Within PBEsol on HSE06 bands+SOC, cubic Sr2AuSb (Fm-3m) is found to have an isotropically averaged electron mobility μ_e at room temperature of 333.2 cm²/(V s) and an orientation-averaged mobility of holes at room temperature of 405.6 cm²/(V s). CaCu2Sn2 (C2/m) was studied in MACE-MPA-0 (machine-learned potential), where its volume per atom equals 22 A^3/atom. trigonal In2Al2NAs3 (P3m1) was studied in GFN1-xTB (tight binding), where its lowest optical phonon frequency at Γ (imaginary shown as negative) equals -31.87 cm-1. Within DFT (PBEsol), rhombohedral Ca2Rh3Sb (R-3m) is found to have an elastic stiffness coefficient c33 of 229.7 GPa, an elastic stiffness coefficient c44 of 41.35 GPa, a ħω_p (directional average) of 3.315 eV, an ab-plane unscreened plasma frequency of 2.937 eV, a ħω_p,c of 3.965 eV and a direction-averaged resistivity scaling figure of merit (ρ_0λ) of 19.01 10⁻¹⁶ Ω m². Within r2SCAN meta-GGA, L12 TaCo3 (Pm-3m) is found to have a volume per atom of 12 A^3/atom. When TaCo3 (Pm-3m) is measured, the volume is 12.36 Å³/atom (diffraction). tetragonal Ta2NbMo2Rh (I4/mmm) was studied in PET-MAD-S 1.6 (machine-learned potential), where its volume per atom equals 16 A^3/atom. Within HSE06 hybrid DFT, trigonal Mo3IrRuAl3 (P3m1) is found to have an electronic density of states near the Fermi level (within about 0.2 eV) of 0.354 states/eV per atom. Within DFT-LDA, monoclinic MgCdZn2TeS3 (Cm) is found to have a ΔH_f of -0.8 eV atom⁻¹. Within DFT-LDA, CaInGe (P63/mmc) is found to have an electronic density of states near the Fermi level (within about 0.2 eV) of 0.413 states/eV per atom. Within r2SCAN meta-GGA, tetragonal BaCaPt2N2 (P-4m2) (remark: doubtful) is found to have a resistivity ρ at 300 K of 6 μΩ-cm. orthorhombic Ti3MoIr2 (Cmmm) was studied in DFT-LDA, where its electronic density of states near the Fermi level (within about 0.2 eV) equals 0.440 states/eV per atom. Within HSE06+BSE, t-zirconium dioxide is found to have a lowest direct exciton binding energy of 0.446 eV, a lowest optically allowed excitonic transition energy of 5.378 eV and a refractive index at 589 nm including excitonic effects of 2.254. In experiments on ZrO2 (tetragonal, P42/nmc), the refractive index is 2.05 (film, visible region, approximate).